Computed values

crystal; theory; remark; result; observed
cubic zinc telluride; vdW-DF2; -; theoretical band-gap energy 0.4 eV; band gap = 2.26 eV (298 K)
dimorphite (tetraarsenic trisulfide); B3LYP; it relaxed far from the starting structure; "lattice constant a 10.969 Å; length of lattice vector b 10.357 Å; lattice parameter c 16.114 Å"; a = 11.21, b = 9.9, c = 6.58 Å (diffraction, on the paper's own axes)